DFT (LDA) run on In2SbF (P-6m2, No. 187) (remark: doubtful) finished: density of electronic states g(E) within roughly 0.2 eV on either side of the Fermi level = 0.430 states/eV per atom
DFT-PBEsol run on CoIr2 (P-3m1, No. 164), +1% equibiaxial strain in (0001) finished: density of electronic states g(E) within roughly 0.2 eV on either side of the Fermi level = 1.081 states/eV per atom, mean carrier speed at the Fermi energy = 4.531 10⁵ m/s, spin polarization near the Fermi level = -18.63 %, maximum site-projected spin moment = 1.586 Bohr magnetons, elastic strain energy = 5.749 meV per atom, average in-plane stress (tensile positive) = 7.244 GPa
DFT-PBEsol run on AlMoN2 (P-3m1, No. 164), at 1.5 GPa finished: density of electronic states g(E) within roughly 0.2 eV on either side of the Fermi level = 0.276 states/eV per atom, mean carrier speed at the Fermi energy = 6.589 10⁵ m/s
WC run on Mg7Ti (Fm-3m, No. 225) finished: density of electronic states g(E) within roughly 0.2 eV on either side of the Fermi level = 0.598 states/eV per atom, spin polarization near the Fermi level = -41.64 %, maximum site-projected spin moment = 1.182 Bohr magnetons
DFT (r2SCAN) run on L12 Fe3Pt finished: density of electronic states g(E) within roughly 0.2 eV on either side of the Fermi level = 0.960 states/eV per atom, mean carrier speed at the Fermi energy = 3.064 10⁵ m/s, spin polarization near the Fermi level = -79.43 %, maximum site-projected spin moment = 3.050 Bohr magnetons [expt.: ordered moment 2.7 μB (for Fe)]
DFT (r2SCAN) run on hcp elemental ruthenium, at 4 GPa finished: density of electronic states g(E) within roughly 0.2 eV on either side of the Fermi level = 0.782 states/eV per atom
vdW-DF-cx run on Nb2CoNiSi2 (R-3m, No. 166) (remark: doubtful) finished: density of electronic states g(E) within roughly 0.2 eV on either side of the Fermi level = 0.508 states/eV per atom
BLYP run on RuIr2Co (C2/m, No. 12), -1.6% equibiaxial strain in (001) finished: density of electronic states g(E) within roughly 0.2 eV on either side of the Fermi level = 1.182 states/eV per atom, mean carrier speed at the Fermi energy = 4.233 10⁵ m/s, spin polarization near the Fermi level = -2.46 %, maximum site-projected spin moment = 0.957 Bohr magnetons